Computed values

1. SnGe3 (R3m), +0.5% biaxial strain in the (0001) plane: r2SCAN meta-GGA volume 26.1 Å³/atom
2. Sr2NiSi3 (No. 25): DFT (PBEsol) energy of formation -0.53 eV/atom
3. Ga4NP2As (No. 121): r2SCAN+rVV10 volume 18.0 Å³/atom
4. Mg2SiTe4 (No. 121): r2SCAN meta-GGA density 4.010 g/cm³, mean distance to the nearest neighbour 2.602 Å, lattice constant a 6.636 Å, lattice constant c 11.04 Å, mean distance from Te to its nearest neighbour 2.521 Å
5. InAl2N3 (No. 119), ε_[110] = +3%, uniaxial: PET-MAD-S 1.6 (machine-learned potential) volume 12.1 Å³/atom
6. Sn4F4I3Br (No. 8): r2SCAN+rVV10+SOC calculated band gap 2.00 eV
7. La2CoSn (R3m): r2SCAN meta-GGA density of states within about 0.2 eV of the Fermi level 0.899 states/eV per atom, mean Fermi velocity 2.343 10⁵ m/s
8. SbAlF6 (R-3): vdW-DF2 (remark: without LO-TO splitting) top optical phonon 530 cm-1
9. nickel(II) telluride (NiTe) (No. 166), ε_[1-100] = +1%, uniaxial: r2SCAN meta-GGA density of states within about 0.2 eV of the Fermi level 0.660 states/eV per atom, mean Fermi velocity 5.162 10⁵ m/s
10. LaTaO4 (P2/c): DFT (PBEsol) (remark: without LO-TO splitting) top optical phonon 780 cm-1; vs lab value: LaTaO4 (P21/c): highest zone-centre phonon = 832 cm⁻¹ (polycrystal, 97.5% dense, infrared reflectivity fit)
11. diphosphorus trisulfide (P2S3) (No. 62): evGW@r2SCAN calculated band gap 1.46 eV
12. half-Heusler lithium zinc arsenide: PBEsol on HSE06 bands with spin–orbit coupling electron mobility at 300 K (mean over directions) 790.5 cm²/(V s), hole mobility at 300 K (mean over directions) 203.8 cm²/(V s); vs lab value: electron mobility = 4.8 cm²/(V s), hole mobility = 30 cm²/(V s) (1e+17 carriers per cm³, 295 K, Hall mobility, Hall effect)